Compound, Symmetry, Case, Functional, Remark, Result, experimental value
PbGe₂S₆, #43, -, r2SCAN, -, atomic volume 28.5 A^3/atom, -
ordered Ba₀.₅Sr₀.₅Te, #160, -, PET-MAD-S 1.6 (machine-learned potential), -, compression modulus 32 GPa, -
L10 PdCo, -, -, PBEsol+DMFT, -, long-time d-shell moment in the paramagnet (maximum over sites) 1.844 μ_B; largest equal-time local magnetic moment of any d shell 1.964 μ_B, -
HfZrCr4, F-43m, -, PBEsol+DMFT, -, long-time d-shell moment in the paramagnet (maximum over sites) 0.146 μ_B; largest equal-time local magnetic moment of any d shell 2.064 μ_B; quasi-particle mass in units of the bare band mass 1.242, -
Ag₂AuMg₃, #123, -, EAM (force field), -, elastic modulus C11 71.29 GPa; elastic modulus C12 87.41 GPa; elastic modulus C13 76.94 GPa; elastic modulus C33 86.65 GPa; elastic modulus C44 47.93 GPa, -
Hf₂N₂Se, #71, -, HSE03, -, calculated bandgap 2.70 eV, -
Zn₂Ag₂Ca, #139, -, SevenNet-l3i5 (machine-learned potential), -, atomic volume 20.8 A^3/atom, -
Cu₃ScMg₂, #123, -, r2SCAN, without LO-TO splitting, maximum zone-center phonon frequency (no LO-TO splitting) 270 cm⁻¹, -
Ge2Si, I-4m2, -, PET-OMAD-S (machine-learned potential), -, atomic volume 21.7 A^3/atom, -
HfZnCu₂S₄, #121, -, mBJ, -, "calculated direct gap Eg,dir 1.656 eV", -
BiAl₂Se, #166, -, HSE06, -, DOS near EF (about ±0.2 eV) 0.288 states/eV per atom; isotropic shear modulus μ (Hill approximation) 25.23 GPa; Young's modulus (Voigt–Reuss–Hill average) 66.78 GPa; elastic modulus C11 97.75 GPa; elastic modulus C12 48.35 GPa; elastic modulus C13 46.34 GPa, -
Zr₂CN, #51, -, rSCAN, -, calculated bandgap 0.00 eV, -
Ni₂B, #140, -2.4% uniaxial strain along [001], PET-OMAD-S (machine-learned potential), -, atomic volume 8.4 A^3/atom, unstrained Ni2B (I4/mcm): volume = 8.82 Å³/atom (diffraction)
AlGaNP, #156, -, SevenNet-l3i5 (machine-learned potential), -, lowest optical phonon frequency at Γ (imaginary shown as negative) 63.84 cm⁻¹, -
ZnV₃C₂, #194, -, r²SCAN+rVV10, -, atomic volume 10.8 A^3/atom, -
CrMn2Pd, Fm-3m, -, PBEsol+SOC, -, DOS near EF (about ±0.2 eV) 2.646 states/eV per atom; largest single-site spin moment (m_max) 3.468 μ_B; largest absolute orbital contribution to an atom's magnetic moment 0.031 μ_B, -
InB₃N₄, #8, -, PBEsol, doubtful: two programs disagree under PBEsol, hole conductivity effective mass (directional harmonic mean) 0.613 m₀, -
CsAlSeS, Ama2, +1% uniaxial strain along [001], r2SCAN, -, static relative permittivity 6.8, -
ordered In₀.₅Al₀.₅P₀.₅As₀.₅, #160, +1% biaxial strain in the (0001) plane, DSH, -, "calculated direct gap Eg,dir 2.013 eV", -
ordered HgSe₀.₂₅S₀.₅Te₀.₂₅, #6, -, HSE06, -, atomic volume 29.1 A^3/atom, -
ZnHgBeSe₃, #44, on the lattice of BeHgZnS3, DSH, -, calculated bandgap 2.54 eV, -
PdRuSi₂, #123, -, SG4, -, atomic volume 13.0 A^3/atom, -
In3BN2P2, P-4m2, -, LAK, -, atomic volume 17.3 A^3/atom, -
B2 RuV, #221, +4.5% uniaxial strain along [111], GW (G₀W₀@PBEsol), -, DOS near EF (about ±0.2 eV) 1.769 states/eV per atom; mean Fermi velocity ⟨vF⟩ 2.555 10⁵ m/s, -
ordered P₂Se₀.₂₅S₀.₇₅, #1, -, HSE06+D3(BJ), -, hole conductivity effective mass (directional harmonic mean) 0.618 m₀; Γ-point frequency of the computational cell's topmost phonon branch 544.0 cm⁻¹; P₂Se–P₂S mixing energy (C2/m endmembers as reference) 0.523 meV/atom, -
ZnPb₄SSe₄, #160, -, r2SCAN, -, electron effective mass 0.83 m₀, -
orthorhombic IrSi, -, -, HSE06, -, atomic volume 13.9 A^3/atom, volume = 13.99 Å³/atom (diffraction)
In₂AuPd, #164, -, PBEsol, -, elastic modulus C13 78.35 GPa; elastic modulus C33 194.3 GPa; elastic modulus C44 38.18 GPa; Hill-averaged Poisson ratio 0.426, -
MgMoN2, P63/mmc, +0.8% uniaxial strain along [11-20], DD-r²SCANH, -, calculated bandgap 1.19 eV, -
chi-Co₃W, -, -1% uniaxial strain along [0001], LDA+SOC, -, DOS near EF (about ±0.2 eV) 0.926 states/eV per atom; largest single-site spin moment (m_max) 0.213 μ_B; largest absolute orbital contribution to an atom's magnetic moment 0.008 μ_B, -
DySBr, #59, -, rVV10, -, largest single-site spin moment (m_max) 4.841 μ_B, -
ordered Ba₀.₇₅Sr₀.₂₅CuSb, #12, -, r2SCAN, -, atomic volume 28.5 A^3/atom, -